{"formula": "γ-Ti3O5", "xc": "GW (G0W0 from HSE06)", "calculated minimum direct band gap [eV]": 0.77, "calculated band gap with SOC [eV]": 0.76, "abs(E_VBM↑ − E_VBM↓) [eV]": 4.17, "separation of the spin-resolved conduction band edges E_c↑ and E_c↓ [eV]": 0.07, "quasiparticle renormalization factor Z at the VBM": 0.69, "renormalisation factor Z at the conduction-band minimum": 0.71, "experiment": "Ti3O5 (C2/m): band gap = 0.3 eV (single crystal, 295 K, onset of optical conductivity from polarized reflectivity), band gap = 0.14 eV"}
{"formula": "La2PtSn4", "sg": "Amm2, orthorhombic", "xc": "r²SCAN", "CIE 1976 lightness": 77, "CIELAB a*": 1, "CIELAB b*": 5, "chroma C*": 5}